DFT results

crystal & symmetry & experiment & functional & remark & result \\
\hline
tetragonal NiSi$_{3}$P$_{4}$ & I$\bar{4}$2m & - & HSE06 hybrid DFT & - & calculated lowest direct bandgap 0.99 eV \\
monoclinic sodium bismuth oxide (NaBiO$_{2}$) & C2/c & - & HSE06 hybrid DFT & - & calculated lowest direct bandgap 2.00 eV \\
hexagonal cesium nickel iodide (CsNiI$_{3}$) & P6$_{3}$/mmc & optical gap = 1.47 eV (powder, diffuse reflectance) & HSE06 hybrid DFT & - & calculated lowest direct bandgap 2.67 eV \\
rhombohedral lithium tin oxide (Li$_{4}$Sn$_{3}$O$_{8}$) & R$\bar{3}$m & - & HSE06 hybrid DFT & - & calculated lowest direct bandgap 3.99 eV; calculated E$_{g}$^SOC 3.99 eV; ρ$_{calc}$ 5.27 g/cm^3; formation energy ΔE$_{cp}$ relative to the most competing phases 131 meV per atom \\
monoclinic Cu$_{2}$SiSe$_{3}$ & Cc & - & HSE06 hybrid DFT & - & calculated lowest direct bandgap 1.42 eV \\
beta2-ThNa$_2$F$_6$ & - & - & HSE06 hybrid DFT & - & calculated lowest direct bandgap 9.17 eV \\
monoclinic Ni$_{3}$Mo$_{2}$O$_{8}$(TeO$_{3}$) & C2/m & - & r2SCAN meta-GGA & - & calculated lowest direct bandgap 2.30 eV; calculated E$_{g}$^SOC 2.26 eV \\
monoclinic ScB$_{3}$O$_{6}$ & C2 & - & r2SCAN meta-GGA & - & calculated lowest direct bandgap 5.08 eV \\
cubic strontium cadmium oxide (Sr$_{3}$CdO$_{4}$) & Pm$\bar{3}$m & - & HSE06 hybrid DFT & - & calculated lowest direct bandgap 2.13 eV; calculated E$_{g}$^SOC 1.84 eV \\
monoclinic barium bismuth oxide (BaBi$_{2}$O$_{4}$) & C2/m & - & HSE06 hybrid DFT & - & calculated lowest direct bandgap 3.91 eV \\
NaCrGe2O6 & C2/c & - & r²SCAN+U & - & calculated lowest direct bandgap 3.10 eV; calculated E$_{g}$^SOC 2.96 eV \\
monoclinic cesium titanium oxide (Cs$_{2}$Ti$_{2}$O$_{5}$) & C2/m & - & HSE06 hybrid DFT & - & calculated lowest direct bandgap 5.17 eV; calculated E$_{g}$^SOC 5.17 eV \\
orthorhombic SrGe$_{6}$N$_{8}$ & Imm2 & - & r2SCAN meta-GGA & - & calculated lowest direct bandgap 3.73 eV \\
Mg4VO5 & C2/m & - & HSE06 hybrid DFT & - & calculated lowest direct bandgap 3.46 eV \\
ilmenite CdTiO$_{3}$ & R$\bar{3}$ & density = 5.8 g/cm³ (ilmenite); CdTiO3 (R-3): band gap = 4.0 eV (film, 151.04 nm, UV-Vis transmission), band gap = 3.98 eV (film, 125.07 nm, UV-Vis transmission) & HSE06 hybrid DFT & - & calculated lowest direct bandgap 4.75 eV; calculated E$_{g}$^SOC 4.66 eV; ρ$_{calc}$ 5.87 g/cm^3; formation energy ΔE$_{cp}$ relative to the most competing phases -20 meV per atom \\
monoclinic magnesium cadmium selenide (Mg$_{2}$CdSe$_{3}$) & Cc & - & HSE06 hybrid DFT & - & calculated lowest direct bandgap 2.89 eV \\
tetragonal silver mercury gallium telluride (AgHg$_{2}$GaTe$_{4}$) & I$\bar{4}$2m & - & HSE06 hybrid DFT & - & calculated lowest direct bandgap 0.61 eV \\
HgCd3Te4 & P-43m & Cd0.75Hg0.25Te (alloy, F-43m): optical gap = 1.15 eV (film, electrodeposited as x = 0.72, annealed at 300 C with Hg loss, optical absorption) & HSE06 hybrid DFT & - & calculated lowest direct bandgap 1.12 eV; calculated E$_{g}$^SOC 0.82 eV \\
cubic barium yttrium bismuth oxide (Ba$_{2}$YBiO$_{6}$) & Fm$\bar{3}$m & - & HSE06+D3 & - & calculated lowest direct bandgap 4.34 eV; ρ$_{calc}$ 7.23 g/cm^3; formation energy ΔE$_{cp}$ relative to the most competing phases 9 meV per atom \\
ErAlO3 & Pnma & - & HSE06 hybrid DFT & 4f levels left out & calculated lowest direct bandgap 7.80 eV; calculated E$_{g}$^SOC 7.70 eV \\
ZnTa2O6 & P42/mnm & ZnTa2O6 (Pbcn): band gap = 4.36 eV & HSE06 hybrid DFT & - & calculated lowest direct bandgap 4.51 eV; ρ$_{calc}$ 8.40 g/cm^3; formation energy ΔE$_{cp}$ relative to the most competing phases 5 meV per atom \\
Ba3Al3N5 & C2/c & - & HSE06 hybrid DFT & - & calculated lowest direct bandgap 2.93 eV \\
monoclinic Ag$_{2}$VO$_{2}$(PO$_{4}$) & C2/m & - & HSE06 hybrid DFT & - & calculated lowest direct bandgap 3.29 eV \\
1:2 ordered perovskite Ba$_{3}$MgTa$_{2}$O$_{9}$ & - & - & HSE06 hybrid DFT & - & calculated lowest direct bandgap 5.06 eV \\
trigonal lutetium uranium oxide (Lu$_{2}$UO$_{6}$) & P321 & - & HSE06 hybrid DFT & - & calculated lowest direct bandgap 3.93 eV \\
orthorhombic barium copper scandium sulfide (BaCuScS$_{3}$) & Cmcm & band gap = 2.06 eV (powder, diffuse reflection spectroscopy) & HSE06 hybrid DFT & - & calculated lowest direct bandgap 2.00 eV \\
NaTaN2 & R-3m & - & HSE06 hybrid DFT & - & calculated lowest direct bandgap 2.94 eV; calculated E$_{g}$^SOC 2.22 eV; ρ$_{calc}$ 8.10 g/cm^3; formation energy ΔE$_{cp}$ relative to the most competing phases -160 meV per atom \\
antifluorite Mg2Ge & Fm-3m & smallest direct gap = 1.64 eV (antifluorite, E0 transition at k = 0, tentative assignment, electroreflectance) & HSE06 hybrid DFT & - & calculated lowest direct bandgap 1.79 eV \\
tetragonal TlSe & - & smallest direct gap = 0.99 eV (in the basal plane, polarised optical measurement) & HSE06 hybrid DFT & - & calculated lowest direct bandgap 1.08 eV \\
delafossite CuScO$_{2}$ & R$\bar{3}$m & optical gap = 3.88 eV (3-layer polytype, powder, UV-vis absorption spectra) & DFT (PBEsol) & - & calculated lowest direct bandgap 2.19 eV \\
orthorhombic cesium selenide (Cs$_{2}$Se$_{5}$) & P2$_{1}$2$_{1}$2$_{1}$ & - & HSE06 hybrid DFT & - & calculated lowest direct bandgap 1.72 eV \\
zinc-blende InAs & - & band gap = 0.36 eV (cubic, 300 K), band gap = 0.42 eV (at 2 K, by photoluminescence, on a single crystal) & HSE06 hybrid DFT & - & calculated lowest direct bandgap 0.43 eV; calculated E$_{g}$^SOC 0.30 eV \\